DFT results

Calculations on AgSnSb (F-43m) (+1.5% uniaxial strain along [001]) with DFT (r2SCAN) yield a D$_{calc}$ of 7.297 g/cm³, an average distance from each atom to its closest neighbor of 2.953 Å, a shortest bond length from Sb to its first coordination sphere of 2.953 Å, a longest Sb bond length in the first coordination shell of 2.953 Å and an average transverse strain of -0.519 %. Calculations on InAl3N2As2 (P3m1) (on the lattice of GaAl3N2As2) with hybrid DFT (HSE06) (remark: without LO-TO splitting) yield an ω$_{max}$(Γ) of 772 1/cm. Calculations on barium oxide (No. 186) with r2SCAN+rVV10 (remark: without LO-TO splitting) yield an ω$_{max}$(Γ) of 375 1/cm. In the lab, BaO (Fm-3m) shows a highest zone-centre phonon of 146 cm⁻¹ (infrared TO mode). With DFT (r2SCAN), we obtain for Ca2SnP2 (Cmc21) a harmonic average of the effective mass of holes over crystal directions of 0.536 m_e and a Γ-point frequency of the computational cell's topmost phonon branch of 318.7 1/cm. With DFT (r2SCAN), we obtain for Na$_{2}$SSnTe$_{2}$ (No. 156) (remark: doubtful) an average DOS within approximately ±0.2 eV of the Fermi level of 0.518 states/eV per atom. Calculations on D022-MgAl3 (I4/mmm) with HISS yield a minimum optical phonon frequency ω$_{min}$ at the Γ point (imaginary modes negative) of 183.7 1/cm. Calculations on B$_{2}$CoMo$_{2}$ (No. 71) ((001) biaxial strain, ε = -0.5%) with PET-OMAD-S (machine-learned potential) (remark: without LO-TO splitting) yield an ω$_{max}$(Γ) of 647 1/cm. With optB88-vdW, we obtain for CdI$_{4}$V (No. 12) a mean atomic volume of 34.5 Å³ per atom.